DFT results

When Rb2SeI4 (I4/mmm) is calculated with GGA-PBEsol (remark: without LO-TO splitting), the top zone-centre optical mode is 154 1/cm.
We ran GGA-PBEsol on AlInZr4 (P-6m2) (remark: without LO-TO splitting) and found that its top zone-centre optical mode is 279 1/cm.
We ran SevenNet-0+D3(BJ) (machine-learned potential) on 3R-molybdenum(IV) sulfide (+3% uniaxial deformation along [11-20], cell otherwise fixed) (remark: without LO-TO splitting) and found that its top zone-centre optical mode is 424 1/cm. Experiment gives unstrained MoS2 (P63/mmc) a highest zone-centre phonon of 470 cm⁻¹ (300 K, infrared reflectivity).
When PbAg2SrS4 (I-42m) (under uniaxial strain of +0.75% in the [100] direction) is calculated with r²SCAN (remark: without LO-TO splitting), the top zone-centre optical mode is 300 1/cm.
We ran GGA-PBEsol on Cu2AgHf3 (P4/mmm) (remark: without LO-TO splitting) and found that its top zone-centre optical mode is 152 1/cm.
We ran PET-MAD-S 1.6 (machine-learned potential) on Zn5CdS4Se2 (P3m1) (remark: without LO-TO splitting) and found that its top zone-centre optical mode is 344 1/cm.
When CdAg2GeTe4 (I-4) is calculated with GGA-PBEsol (remark: without LO-TO splitting), the top zone-centre optical mode is 208 1/cm.
When Ti3ZrS8 (R-3m) is calculated with PET-OMat-S (machine-learned potential) (remark: without LO-TO splitting), the top zone-centre optical mode is 358 1/cm.